At the G0W0 with spin-orbit coupling level, AsTeI (space group P3m1, trigonal) shows a computed band gap E_g of 1.1 eV.

According to r2SCAN+U+rVV10, wolframite-type MnMoO4 (space group P2/c) has a minimum of the donor d character at the valence band edge and the acceptor d character at the conduction band edge of 50 %.

At the r2SCAN+U level, NiFeO2 (space group I41/amd) shows a maximum spin polarization of the current over all directions of 0.0 %, a max. AM spin splitting of 0.00 eV, an average altermagnetic spin splitting of 0.000 eV and an altermagnetic (AM) stabilisation energy ΔE = min(E_non-AM) − min(E_AM) of -82.1 meV per magnetic atom.

At the PBEsol level, arsenopyrite-type FeSbS shows a computed band gap E_g of 0.6 eV.

At the r2SCANh level, Na3GaGeO5 (space group Pna21) shows a formation energy per atom of -2.0 eV/atom.

According to r2SCAN, Hf₂Zr₂Zn₃ (space group I4/mmm, tetragonal) has an incompressibility of 116 GPa.

At the r2SCAN level, LaMn₂Ge₂ (space group I4/mmm, tetragonal) shows a magnetic moment of 0.0 μ_B/atom. When it is measured, the saturation moment per atom is 0.624 μB (single crystal, 10 K, SQUID magnetometry).

At the r2SCAN+rVV10 level, spinel MgSc₂Se₄ (space group Fd3̄m, cubic) shows a ΔE for loss of solid elemental Se of 1.91 eV per Se atom and a weight loss as selenium in the first decomposition step of 6.4 %.

According to PBE, LaPt (space group Pnma, orthorhombic) has a magnetic moment of 0.0 μ_B/atom.

According to PBE, KIrTe2 (space group R-3m) has a crystal density of 7.00 g/cm3 and an atomisation energy per atom of 3.77 eV/atom.

According to r2SCAN+rVV10, NaTl₂AlF₆ (space group Fm3̄m, cubic) has a formation energy per atom of -3.0 eV/atom.

According to r2SCAN, Cs₂Pb₃S₄ (space group R3, rhombohedral) has a magnetic moment of 0.0 μ_B/atom.

At the r2SCAN level, Ba₂BiF (space group P2₁/c, monoclinic) shows a magnetic moment of 0.0 μ_B/atom.

According to r2SCAN, rhombohedral NaAsF₆ (space group R3̄, rhombohedral) has an average volume per atom of 14 A^3/atom.

At the r2SCAN level, Ba4Ir5Cd (space group Pmmm) shows a formation energy per atom of -0.2 eV/atom.

According to r2SCAN+U, Rb₂Fe₅O₉ (space group P3̄m1, trigonal) has an average volume per atom of 14 A^3/atom.

At the r2SCAN+U+rVV10 level, Cs₂MnTiBr₆ (space group P4/mmm, tetragonal) shows a magnetic moment of 0.0 μ_B/atom.

According to r2SCAN, Cu2MnFeS4 (space group I-42m) has a maximum local moment m_max of 4.03 μB, a saturation magnetization of 0.07 T, a modulus of the electron spin polarization P(E_F) of 37 % and an energetic preference for ferromagnetism over the lowest-lying alternative ordering of -147.7 meV per magnetic atom.

According to r2SCAN+rVV10, KFe₂P₂ (space group I4/mmm, tetragonal) has a maximum local moment m_max of 2.41 μB, a saturation magnetization of 0.00 T, a modulus of the electron spin polarization P(E_F) of 0.0 % and an energetic preference for ferromagnetism over the lowest-lying alternative ordering of -183 meV per magnetic atom.

According to r2SCAN+rVV10, Mn₂I₃Br (space group P3m1, trigonal) (remark: the magnetic order is undecided) has a maximum local moment m_max of 4.54 μB, a saturation magnetization of 0.00 T and an energetic preference for ferromagnetism over the lowest-lying alternative ordering of -2 meV per magnetic atom.

According to r2SCAN+rVV10, CsHgInF₆ (space group Pmmm, orthorhombic) has a formation energy per atom of -2.5 eV/atom.

At the r2SCAN level, Li₂ScPb (space group Fm3̄m, cubic) shows a maximum local moment m_max of 0.45 μB, a saturation magnetization of 0.00 T, a modulus of the electron spin polarization P(E_F) of 0.0 % and an energetic preference for ferromagnetism over the lowest-lying alternative ordering of -19 meV per magnetic atom.

According to r2SCAN, MnGaAl (space group P4/nmm, tetragonal) has a computed band gap E_g of 0.0 eV.

According to r2SCAN+rVV10, MgBeZnAs₂ (space group P3m1, trigonal) has an average volume per atom of 18 A^3/atom.

According to r2SCAN+U, Fe₃CrO₆ (space group Cc, monoclinic) has a maximum local moment m_max of 3.86 μB, a saturation magnetization of 0.00 T and an energetic preference for ferromagnetism over the lowest-lying alternative ordering of -165.2 meV per magnetic atom.

According to HSE06, clinopyroxene NaInGe₂O₆ has a computed minimum direct energy gap of 4.58 eV.

According to r2SCAN+D4, (H₃O)Cl₃·H₂O (space group Pc, monoclinic) has a magnetic moment of 0.0 μ_B/atom.

At the r2SCAN level, CeB2C2 (space group I4/mcm) (remark: the magnetic order is undecided) shows a magnetic moment of 0.2 μ_B/atom.

At the r2SCAN level, 2H-LiTaS₂ shows a G-modulus of 65.2 GPa and a Young's modulus of elasticity of 158 GPa.

At the r2SCAN+rVV10 level, CsCu₃Te₂ (space group P3̄m1, trigonal) shows a crystal density of 4.85 g/cm3, an E_compound − E_competing phases of 154 meV/atom and an atomisation energy per atom of 3.31 eV/atom.

According to PBE+U, SrLa₃Co₂O₈ (space group Cm, monoclinic) has an average volume per atom of 14 A^3/atom.

At the r2SCAN level, Al2TeO6 (space group P42/mnm) shows a crystal density of 5.32 g/cm3, an E_compound − E_competing phases of -128 meV/atom and an atomisation energy per atom of 5.32 eV/atom.